Computed values

PBEsol run on perovskite LaTiO₃ [Pnma, No. 62], (001) facet, 8.3 Å thick layer finished: avg. NN distance r_NN = 2.029 angstrom, vertical distance between the film's topmost and bottommost nuclei = 7.325 angstrom, shortest interatomic distance = 1.840 angstrom
PBEsol run on SnGeSeTe [R3m, No. 160], antimony at the tellurium position (Sb_Te), 1 in every 7 substituted finished: ΔE_sub = 0.77 eV
PBEsol run on TaNb2WO8 [Cmm2] finished: unit-cell parameter a = 6.944 angstrom, unit-cell parameter b = 6.974 angstrom, lattice constant c = 5.707 angstrom, theoretical density = 8.153 g/cm3, avg. NN distance r_NN = 2.001 angstrom, shortest interatomic distance = 1.960 angstrom
PBE run on zinc-blende GaSb [F-43m], (110) surface, 4.4 Å film finished: E_vac − E_VBM = 4.85 eV; vs experimental value: ionisation energy = 4.79 eV (single crystal, (110) face, 1x1 surface)
PBE run on IrTe2 [C2/m], (001) surface, 9.0 Å film finished: surface energy = 0.73 J/m2
LDA run on W4S7Se [Pm], neutral Se-on-S antisite (site 5 of 7), 24-atom cell finished: theoretical largest spacing between adjacent energy levels near the Fermi level = 0.752 eV, theoretical E_gap (HOMO-LUMO) = 0.752 eV
HSE06 run on ZrTiO4 [P2/c], (001) surface, 12.7 Å film finished: theoretical minimum direct energy gap = 3.811 eV; vs experimental value: bulk ZrTiO4 (alloy, Pbcn): band gap = 3.65 eV (diffuse reflectance at room temperature)
revPBE run on ScTaO₄ [Cmc2₁, No. 36] finished: formation energy per atom = -3.09 eV per atom
PBE run on TaWN2 [Pmm2], Hf substituting for W, under +1% of biaxial strain in the (010) plane ({11-20} on the underlying hexagonal axes), 25% Hf finished: unit-cell parameter a = 2.929 angstrom, unit-cell parameter b = 2.922 angstrom, lattice constant c = 5.091 angstrom, average distance from the dopant site to its 6 nearest neighbors = 2.259 angstrom, atomic volume change ΔΩ/Ω_0 = 1.081 %
PBEsol run on ScGaAl2N4 [P-42m], Ge substituting for Al, 1 in 8 finished: unit-cell parameter a = 4.516 angstrom, lattice constant c = 4.585 angstrom, average distance from the dopant site to its 4 nearest neighbors = 1.899 angstrom, atomic volume change ΔΩ/Ω_0 = 0.679 %
PBEsol run on cubic Ag₂O [Pn3̄m, No. 224], (111) facet, 8.1 Å thick layer finished: E_vac − E_VBM = 5.14 eV
PBEsol run on Ga₂AlN₃ [P3m1, No. 156], (112̄0) facet, 4.7 Å thick layer finished: surface energy = 2.17 J/m2
PBEsol run on HgIn [R3̄m, No. 166], zinc at the indium position (Zn_In), +2.4% biaxial strain in the (0001) plane, 1/16 doping finished: unit-cell parameter a = 3.683 angstrom, lattice constant c = 12.77 angstrom, average distance from the dopant site to its 6 nearest neighbors = 2.866 angstrom, atomic volume change ΔΩ/Ω_0 = -0.601 %
PET-OMAD-S+D3(BJ) (machine-learned potential) run on ZnSnBr₆ [R3, No. 146], atomically thin sheet, 2 monolayers finished: cleavage energy E_cl = 0.31 J/m2
PBE+D3 run on corundum-type In₂O₃ [R3̄c, No. 167] finished: V/N = 13.3 Å3/atom; vs experimental value: volume = 12.61 Å³/atom (diffraction)
PBE run on InTaO₂S₂ [Cmmm, No. 65], (100) facet, 6.8 Å thick layer finished: surface energy = 0.59 J/m2
PBE run on MgPb₄SnSe₆ [P2/m, No. 10] (remark: doubtful: the gap is so narrow that the bands may be crossed or inverted) finished: theoretical E_gap = 0.14 eV
PBE run on Li₃TlTe₃ [Pm3̄m, No. 221], magnesium at the thallium position (Mg_Tl), 1 in every 8 substituted (remark: doubtful) finished: density of states within about 0.4 eV of the Fermi energy = 0.419 states/eV per atom
optB88-vdW run on In2S2Se [C2], Br substituting for S (site 1 of 3), 12.5% Br finished: theoretical E_gap (HOMO-LUMO) = 0.000 eV
PET-OMAD-S (machine-learned potential) run on OsSbS [P2₁/c, No. 14], (001) facet, 11.6 Å thick layer finished: surface energy = 1.26 J/m2
rev-vdW-DF2 run on α-GeSe finished: V/N = 23.4 Å3/atom; vs experimental value: volume = 22.57 Å³/atom (diffraction)
PBE run on Ge₂SSe₃ [C2, No. 5], vanadium at the germanium position (next to 2 S and 2 Se), 1 in every 12 substituted finished: theoretical largest spacing between adjacent energy levels near the Fermi level = 0.670 eV, theoretical E_gap (HOMO-LUMO) = 0.670 eV
PBE0@PBE run on MgCd₂ZnTe₄ [Cm, No. 8], (010) facet, 6.9 Å thick layer finished: CBM depth below vacuum = 3.14 eV
LDA run on Si5C3 [Pm], Bi substituting for Si (site 4 of 5), 1 in 20 finished: density of states within about 0.4 eV of the Fermi energy = 0.174 states/eV per atom
PBEsol run on monoclinic AlNbO₄ [C2/m, No. 12], (100) facet, 17.4 Å thick layer finished: surface energy = 1.48 J/m2
LDA run on Pb₂SeTe [P4/mmm, No. 123] finished: unit-cell parameter a = 4.391 angstrom, lattice constant c = 6.199 angstrom, theoretical density = 8.628 g/cm3, avg. NN distance r_NN = 3.099 angstrom, average bond length from Pb to its 6 closest atoms = 3.103 angstrom
r²SCAN run on alpha-Co₂Si, nickel at the cobalt position (Ni_Co) (site 1 of 2), 1 in every 16 substituted finished: unit-cell parameter a = 4.859 angstrom, unit-cell parameter b = 3.703 angstrom, lattice constant c = 6.976 angstrom, average distance from the dopant site to its 13 nearest neighbors = 2.509 angstrom, atomic volume change ΔΩ/Ω_0 = 0.230 %
PBE run on In₂PSb [P3m1, No. 156] finished: minimum optical phonon frequency ω_min at the Γ point (imaginary modes negative) = 39.29 cm⁻¹
r²SCAN run on SiGe₃O₈ [C2, No. 5], neutral oxygen vacancy (V_O) (site 3 of 4), 24-site supercell, all Δμ = 0 relative to the elemental phases finished: energy of formation = 3.30 eV
PBEsol run on Ti₃SeS₂ [Cm, No. 8], (010) facet, 4.9 Å thick layer finished: density of states within about 0.2 eV of the Fermi energy = 0.924 states/eV per atom
LDA run on CoFe [Imma, No. 74], (001) facet, 11.9 Å thick layer (remark: doubtful: it includes the strain energy of another functional's geometry) finished: surface energy = 3.09 J/m2
LDA run on Cr₃AlO₄Cl₄, neutral chromium vacancy (V_Cr) (6-fold site) in a sheet, 24-site supercell, all Δμ = 0 relative to the elemental phases (remark: doubtful: it includes the strain energy of another functional's geometry) finished: energy of formation = 3.27 eV